Calculated properties

| crystal | space group | functional | result | experimental value |
|---|---|---|---|---|
| Ti16B31C | P-6m2 | r2SCAN | density ρ 4.55 g/cc; E_compound − E_competing phases 20 meV per atom; cohesive energy Ec 6.80 eV per atom; N(EF) 0.16 per eV per atom | - |
| OsSbS | Pbca | DD-RSH-CAM with spin-orbit coupling | calculated E_gap 1.22 eV | OsSbS (P21/c): band gap 1.2 eV (powder, 300 K, handbook value) |
| (11-22) BiPd surface | P63/mmc | RPBE | ΔE_COOH* (RPBE) -0.10 eV; ΔE_HCOO* (RPBE) -0.30 eV; COOH adsorption energy minus HCOO adsorption energy using the RPBE functional 0.21 eV | - |
| V7Te | F4132 | r2SCAN | K0 185 GPa | - |